Simulation summary

Task: estimate the LDA result for Mg<sub>14</sub>SnSb (No. 38) (-1.6% (001) biaxial strain).
Answer: near-Fermi-level density of states (DOS, window half-width ≈ 0.4 eV) 0.417 states/eV per atom

Task: estimate the PET-OMat-S (machine-learned potential) result for ZrSnSe<sub>4</sub> (No. 115).
Answer: volume 25.8 Å3/atom

Q: What does r2SCAN give for V<sub>2</sub>Hf<sub>2</sub>S<sub>7</sub>Se (No. 156) (remark: doubtful: it includes the strain energy of another functional's geometry)?
A: The enthalpy of formation is -1.34 eV atom⁻¹.

Task: estimate the PET-OMat-S (machine-learned potential) result for CdPbSTe (No. 160).
Answer: volume 36.5 Å3/atom

Q: What does revPBE give for AgAl<sub>4</sub> (No. 187) (biaxially strained by +2% in the (11-20) plane, cell otherwise fixed)?
A: The near-Fermi-level density of states (DOS, window half-width ≈ 0.2 eV) is 0.373 states/eV per atom.

Q: What does PBEsol give for Al2NP (R3m)?
A: The enthalpy of formation is -0.69 eV atom⁻¹.

Q: What does PBEsol give for H4Pb2CuO4Cl2 (P4mm) (+1% biaxial strain in the (001) plane)?
A: The a-axis length is 5.881 Å, the unit cell dimension c is 5.423 Å, the density is 5.461 g cm⁻³, the avg. NN distance r<sub>NN</sub> is 1.506 Å, the shortest Cl–neighbor distance in the first coordination shell is 2.259 Å and the distance from Cl to its farthest first-shell neighbor is 2.513 Å.
In the lab, unstrained H4Pb2CuO4Cl2 (P4mm) shows a = 5.88, c = 5.5 Å (diffraction). In the lab, unstrained H4Pb2CuO4Cl2 (diaboleite, P4mm) shows a density of 5.48 g/cm³ (single crystal, calculated from measured cell, X-ray cell).

Task: estimate the GLLB-SC result for Mo2S3Se (P-3m1) (+1% biaxial strain in the (0001) plane).
Answer: harmonic mean of the directional hole effective masses 0.806 m_0

Task: estimate the PBEsol result for a sheet of InGaS2 (+1% biaxial strain in its plane) (remark: doubtful).
Answer: harmonic mean of the directional hole effective masses 3.708 m_0

Q: What does PET-MAD-S 1.6 (machine-learned potential) give for ThZn<sub>2</sub> (No. 191)?
A: The Voigt–Reuss–Hill shear modulus is 34.77 GPa, the Hill-averaged Young's modulus is 88.92 GPa, the elastic stiffness constant C<sub>11</sub> is 137.6 GPa, the elastic stiffness constant C<sub>12</sub> is 40.96 GPa, the elastic stiffness constant C<sub>13</sub> is 50.59 GPa and the elastic stiffness constant C<sub>33</sub> is 70.90 GPa.

Q: What does r2SCAN give for ScTaSnAs (Pmmn)?
A: The volume is 21.1 Å3/atom.

Task: estimate the PBEsol result for a sheet of VSn2PtS8 (-1.6% biaxial strain in its plane).
Answer: computed band gap 0.00 eV

Q: What does PET-OMat-S (machine-learned potential) give for IrNi<sub>2</sub>Cu<sub>2</sub>Al<sub>5</sub> (No. 8) (-1% (001) biaxial strain)?
A: The volume is 13.7 Å3/atom.

Task: estimate the PBE result for TaNbV3Mn (R3m).
Answer: enthalpy of formation -0.20 eV atom⁻¹

Q: What does EAM (force field) give for Mo<sub>2</sub>CuNiAl<sub>8</sub> (No. 123) (-3.6% (100) biaxial strain)?
A: The volume is 20.0 Å3/atom.

Task: estimate the GW (G0W0@PBE) result for tetragonal PbTiO3 (P4mm).
Answer: computed minimum vertical band gap 3.824 eV

Q: What does PBE give for Cu<sub>2</sub>Al<sub>3</sub> (No. 164) (+0.8% (0001) biaxial strain)?
A: The softest optical mode frequency at q = 0 (negative if unstable) is 109.6 cm-1.

Q: What does MACE-MPA-0 (machine-learned potential) give for SnSiO<sub>4</sub> (No. 3)?
A: The bulk modulus B is 35 GPa.

Task: estimate the Stillinger-Weber (force field) result for ZnTe (P3m1).
Answer: volume 28.4 Å3/atom
As measured, ZnTe (F-43m) has a volume of 28.22 Å³/atom (diffraction).

Q: What does PBEsol give for FeNi<sub>2</sub>Ge (No. 123) (-1% (001) biaxial strain) (remark: not the ground state)?
A: The volume is 11.1 Å3/atom.

Task: estimate the PBE result for InGaNAs (No. 156) (+3.6% strain along the [1-100] axis, no transverse cell relaxation).
Answer: electronic density of states at the Fermi level N(E<sub>F</sub>) 0.340 states/eV per atom

Task: estimate the PBEsol result for YSc<sub>3</sub>As<sub>4</sub> (No. 166).
Answer: near-Fermi-level density of states (DOS, window half-width ≈ 0.2 eV) 0.137 states/eV per atom

Task: estimate the r2SCAN result for Li<sub>2</sub>GeMoO<sub>6</sub> (No. 148) (at p = 4 GPa).
Answer: harmonic mean of the directional hole effective masses 1.872 m_0

Q: What does MACE-MPA-0 (machine-learned potential) give for Si<sub>3</sub>GeO<sub>8</sub> (No. 25)?
A: The volume is 8.5 Å3/atom.